Task: estimate the DFT (PBE) result for Ga-I.
Answer: cell volume per atom 20.5 A^3/atom
In experiments on it, the volume is 19.59 Å³/atom (diffraction).